First-principles data

Calculations on rock-salt tin antimonide (-2% [111] uniaxial strain) with PBE yield a V/N of 29.4 Å³/atom. When unstrained SnSb (Fm-3m) is measured, the volume is 28.79 Å³/atom (diffraction).
With PBEsol, we obtain for HfTiSi2 [P21/m, no. 11] (+1.2% (001) biaxial strain) a V/N of 15.9 Å³/atom.
Calculations on MoNbS4 [Cmmm, no. 65] with PET-OMAD-S (machine-learned potential) yield a V/N of 18.7 Å³/atom.
Calculations on hexagonal zinc telluride [P63mc, no. 186] with LDA yield a V/N of 27.3 Å³/atom. Experimentally, it has a volume of 27.59 Å³/atom (diffraction).
With SevenNet-0 (machine-learned potential), we obtain for Ni2SiGe [Pmc21, no. 26] a V/N of 12.9 Å³/atom.
Calculations on Cs2AuMnCl6 [P-3m1, no. 164] (under 6 GPa pressure) with PET-OMat-S (machine-learned potential) yield a V/N of 23.9 Å³/atom.
Calculations on gallium(III) nitride (GaN) (+0.5% [11-20] uniaxial strain) with Tersoff (force field) yield a V/N of 11.4 Å³/atom. When unstrained GaN (P63mc) is measured, the volume is 11.52 Å³/atom (diffraction).
Calculations on zinc-blende SnGe (under 4 GPa pressure) with PBEsol yield a V/N of 26.7 Å³/atom.
Calculations on Al2NP [P3m1, no. 156] (under 15 GPa pressure) with r2SCAN yield a V/N of 13.5 Å³/atom.
Calculations on Ni3Ga2Sn2 [Cm, no. 8] (+1% [100] uniaxial strain) with MACE-MPA-0 (machine-learned potential) yield a V/N of 16.5 Å³/atom.
Calculations on GaAsS2Se2 [P2/m] with PBE+D3(BJ) yield a V/N of 20.0 Å³/atom.
With PBE+D3(BJ), we obtain for WReTe4 [Cm, no. 8] (under 3 GPa pressure) a V/N of 23.3 Å³/atom.
Calculations on CuAl5 [Pmmn] (at 1.5 GPa) with PET-MAD-S 1.6 (machine-learned potential) yield a V/N of 14.9 Å³/atom.
Calculations on cubic perovskite SrNbO3 [Pm-3m] with MACE-MPA-0 (machine-learned potential) yield a V/N of 13.6 Å³/atom. As measured, SrNbO3 (Pnma) has a volume of 13.07 Å³/atom (diffraction).
With WC, we obtain for Au4Ga7Al [Amm2, no. 38] a V/N of 19.0 Å³/atom.
Calculations on Ba3HfTi2O9 [P4/mmm] with PET-OMat-S (machine-learned potential) yield a V/N of 13.7 Å³/atom.
Calculations on Ba2LaSbO6 [C2/m] with MACE-MPA-0+D3(BJ) (machine-learned potential) yield a V/N of 16.3 Å³/atom.
With PBEsol, we obtain for thenardite (Na2SO4) [Fddd] a V/N of 12.7 Å³/atom. As measured, it has a volume of 12.67 Å³/atom (diffraction).
Calculations on CrB-type calcium monosilicide with PET-OMat-S (machine-learned potential) yield a V/N of 23.8 Å³/atom. As measured, it has a volume of 24.22 Å³/atom (diffraction).
Calculations on Ge3Si3N8 [P-6, no. 174] (+2% (0001) biaxial strain) with PBEsol yield a V/N of 11.9 Å³/atom.
With PBE, we obtain for In3Ga3Al2N8 [Cm, no. 8] (+3% (100) biaxial strain) a V/N of 13.6 Å³/atom.
With PBEsol, we obtain for LiBiHfTiO6 [F-43m, no. 216] (under 6 GPa pressure) a V/N of 11.9 Å³/atom.
Calculations on CrTiTaN3 [P3m1, no. 156] with PBE (remark: doubtful) yield a V/N of 9.6 Å³/atom.
With PET-OMat-S (machine-learned potential), we obtain for TiV2WN4 [Pmm2, no. 25] (-1.6% (001) biaxial strain) a V/N of 9.1 Å³/atom.
Calculations on AuSbTeSe [R3m] with PBEsol yield a V/N of 24.3 Å³/atom.
Calculations on VMnAlC [P-3m1, no. 164] (ordered, space group P3m1, 0% unlike pairs) with MACE-MPA-0 (machine-learned potential) yield a V/N of 11.4 Å³/atom.
With PBE, we obtain for cobalt blue (CoAl2O4) a V/N of 9.7 Å³/atom.
With PBE, we obtain for Ti2SiGe [Pmmm, no. 47] (under 10 GPa pressure) a V/N of 14.4 Å³/atom.
With revTPSS, we obtain for CsCl-type MgRh [Pm-3m] a V/N of 14.7 Å³/atom. When it is measured, the volume is 14.88 Å³/atom (diffraction).
Calculations on TaNbW2 [P2/m] with PBEsol yield a V/N of 16.5 Å³/atom.
Calculations on GaAlP2 [P3m1, no. 156] with PBEsol yield a V/N of 20.3 Å³/atom.
With PBEsol, we obtain for Co4GeSi [R-3m, no. 166] a V/N of 12.3 Å³/atom.